DFT results

Sc3O in P-3m1; DFT-r2SCAN (remark: the magnetic order is undecided); maximum local magnetic moment: 0.40 μB; magnetic polarization J: 0.00 T; magnitude of the spin polarization at the Fermi level: 0.00 %; ferromagnetic stabilization energy relative to the lowest competing magnetic order: -4 meV per magnetic atom
Ir4Cu4Ba7LiO24 in P1; r²SCAN+U; average volume per atom: 13.2 Å³ per atom
ordered AlSb0.5P0.5 in I-42d; a fit to the RPA's screening (on r²SCAN's bands); screening wave vector: 1.17 Å⁻¹
Li2TiSnO10As2 in P21/m; r²SCAN+rVV10; average volume per atom: 11.7 Å³ per atom
Ga3Te2S in Cmcm, (001) surface; r²SCAN+rVV10; surface energy: 0.12 J m-2
SrGe in Pnma; DFT-r2SCAN; average volume per atom: 28.6 Å³ per atom; vs measured: SrGe (Cmcm): volume = 28.46 Å³/atom (diffraction)
GaIr3Mn2 in P4/mmm; DFT-r2SCAN; density: 15.03 g cm⁻³; E_coh per atom: 5.54 eV/atom; N(EF): 0.53 per eV per atom
Al11Rb3O18 in P-3m1; r²SCAN+rVV10; average volume per atom: 11.8 Å³ per atom
CsSc3Te4 in R-3m, (10-14) surface; DFT-r2SCAN; surface energy: 0.41 J m-2
Zn2Fe3Se6O24 in P-1; r²SCAN+U; enthalpy of formation: -1.04 eV/atom
Pd5Ba6 in R-3; DFT-r2SCAN; average volume per atom: 31.0 Å³ per atom
TlRhO2(OH)2 in Pm; r²SCAN+rVV10; shear modulus: 34 GPa; Young modulus: 91 GPa
Y2GeO5 in C2/c; DFT-r2SCAN; B0: 84 GPa
Sc5SbSe4 in Immm; DFT-r2SCAN; density: 5.14 g cm⁻³; ΔE vs. competing phases: 44 meV per atom; E_coh per atom: 4.93 eV/atom; N(EF): 0.57 per eV per atom
W2Ta8Th5Ba10N30 in I4/m; DFT-r2SCAN; density: 8.96 g cm⁻³; ΔE vs. competing phases: -23 meV per atom; E_coh per atom: 6.47 eV/atom; N(EF): 0.08 per eV per atom
Ga4Nd3LaO12 in Pm; DFT-HSE06 (remark: 4f levels left out); theoretical energy gap: 5.54 eV